Crystal, Space group, Functional, Result, experiment
NiSO4, "Cmcm, orthorhombic", revPBE, lattice constant a 5.245 Å; unit cell dimension b 8.064 Å; lattice parameter c 6.561 Å, "a = 5.155, b = 7.842, c = 6.338 Å (diffraction, on the paper's own axes)"
K2Au2SnS4, P-1, DFT-PBE, lattice constant a 7.496 Å; unit cell dimension b 8.466 Å; lattice parameter c 9.527 Å; unit-cell parameter α 71.13 deg; interaxial angle β 81.99 deg; unit-cell parameter γ 68.06 deg, -
tetragonal Mn2B, I4/mcm, PBE0, lattice constant a 5.393 Å; lattice parameter c 4.682 Å, "a = 5.148, c = 4.208 Å (CuAl2 type, X-ray diffraction)"
Sn2P2S6, Pc, DFT-PBE, lattice constant a 6.667 Å; unit cell dimension b 7.701 Å; interaxial angle β 123.91 deg, "a = 6.523 Å (293 K, X-ray powder diffraction, on the paper's own axes)"